PdCu3 (space group R-3m, no. 166) | r²SCAN | volume 12.4 Å³/atom; vs measured: PdCu3 (P4/mmm): volume 12.50 Å³/atom (diffraction)
Mo3AlCN (space group P-3m1, no. 164) | PET-OMAD-S (machine-learned potential) (remark: doubtful: it relaxed to a cell whose proportions differ from the given one's by over 8%) | volume 12.0 Å³/atom
beta1-Cu3Al (space group Fm-3m, no. 225) | AM05 | volume 12.0 Å³/atom
CdZnGeS4 (space group I-4) | HSE | volume 22.7 Å³/atom
lithium orthophosphate (space group P-43m, no. 215) | GGA-PBEsol | volume 15.4 Å³/atom; vs measured: Li3PO4 (Pnma): volume 9.89 Å³/atom (diffraction)
FrCs3I4 (space group Cmmm) | HSEsol | volume 56.9 Å³/atom
LaSc3S4 (space group Pm-3m, no. 221) | MACE-MPA-0 (machine-learned potential) | volume 20.3 Å³/atom
Rb2AgTlI4 (space group P2/m) | GGA-PBEsol | volume 40.6 Å³/atom
Ba2MgSbO6 (space group Fm-3m, no. 225) | r²SCAN | volume 13.8 Å³/atom
Ag3Ga (space group Pm-3m, no. 221), -0.8% biaxial strain in the (111) plane | r²SCAN | volume 16.8 Å³/atom
CdHg2Zn3Se6 (space group Pmm2, no. 25) | PET-OMat-S+D3(BJ) (machine-learned potential) | volume 25.8 Å³/atom
BaSrZnMoO6 (space group F-43m, no. 216) | TM | volume 13.0 Å³/atom
delta-Pd2Al3 (space group P-3m1), at 1.5 GPa | HSE | volume 15.7 Å³/atom
SiGe (space group P-6m2, no. 187) | rSCAN | volume 21.4 Å³/atom
Fe2CoNiPd4P4 (space group I-42m, no. 121) | r2SCAN-L | volume 12.8 Å³/atom
Be2STe (space group I-42d, no. 122), +1.2% biaxial strain in the (001) plane | PET-OMat-S (machine-learned potential) | volume 18.4 Å³/atom